Task: estimate the PBEsol result for SiC (P4_2/mnm, no. 136) (-1% strain applied along the [100] axis) (remark: without LO-TO splitting).
Answer: highest zone-center phonon 908 cm-1
Experimentally, unstrained SiC (3-layer polytype, F-43m) has a highest zone-centre phonon of 795 cm⁻¹ (Raman).

Task: estimate the r2SCAN result for Mg2Cd2S3Se (P3m1, no. 156).
Answer: electron effective mass 0.20 m_e

Q: What does PBEsol give for CsNa2SbSe3S (Cm)?
A: The electron effective mass is 0.78 m_e.

Task: estimate the HSE06 result for SrPt2Al9 (P6/mmm, no. 191).
Answer: bulk modulus 90 GPa

Task: estimate the PET-MAD-S 1.6 (machine-learned potential) result for InGa2BAs4 (R3m) (-1.6% biaxial strain in the (0001) plane).
Answer: energy relative to the unstrained cell 5.070 meV/atom and mean in-plane stress, positive in tension -2.404 GPa

Q: What does EAM (force field) give for MgAg2Al2 (C2/m, no. 12) (under 4.5 GPa) (remark: doubtful: it relaxed to a cell whose proportions differ from the given one's by over 8%)?
A: The volume is 17.5 Å³/atom.

Task: estimate the PBEsol result for B7N4P3 (I-4m2, no. 119) (remark: doubtful).
Answer: hole mass (harmonic mean over directions) 0.312 m_e

Task: estimate the r2SCAN result for KAcSeTe (R3m, no. 160).
Answer: lowest optical phonon at the zone centre (negative if imaginary) 80.14 cm⁻¹, mean electronic relative permittivity 4.880, long-wavelength refractive index (mean over directions) 2.209 and birefringence (extraordinary less ordinary index) -0.266

Task: estimate the r2SCAN result for Nb4AsP3 (C2, no. 5).
Answer: lattice constant a 4.766 Å, lattice constant b 11.53 Å, lattice constant c 4.766 Å, density 6.842 g/cm³, mean distance to the nearest neighbour 2.547 Å and β of the conventional cell 90.35 °

Task: estimate the r2SCAN+D3(BJ) result for CClF3 (Cmc2_1, no. 36).
Answer: volume 16.0 Å³/atom

Task: estimate the r2SCAN result for Sn4Ge2SeTe5 (P3m1, no. 156).
Answer: bulk modulus 30 GPa

Q: What does HISS give for Hf2TiN3 (I4/mmm, no. 139)?
A: The volume is 10.9 Å³/atom.

Q: What does mBJ give for ZnTeO4 (P2/c, no. 13)?
A: The electron effective mass is 0.39 m_e.

Q: What does HSE06 give for Mg4STe3 (P3m1, no. 156)?
A: The formation energy is -1.12 eV/atom.

Q: What does HSE06 give for ScAlWO6 (P-31c, no. 163)?
A: The computed smallest direct gap is 4.410 eV.

Task: estimate the HSE12s result for NbNiSn (F-43m, no. 216).
Answer: density of states within about 0.2 eV of the Fermi level 0.721 states/eV per atom, mean Fermi velocity 3.611 10⁵ m/s, shear modulus (Hill average) 74.20 GPa, Young's modulus (Hill average) 193.2 GPa, elastic constant C11 263.4 GPa and elastic constant C12 112.1 GPa